[DFT-HSE06] NaErCl4 [P2/c], (001) surface, 6.8 Å film: calculated band gap = 4.6 eV
[DFT-r2SCAN] silver indium sulfide [Pmn2_1]: calculated band gap = 0.0 eV [measured: AgInS2 (I-42d): band gap = 1.87 eV (300 K)]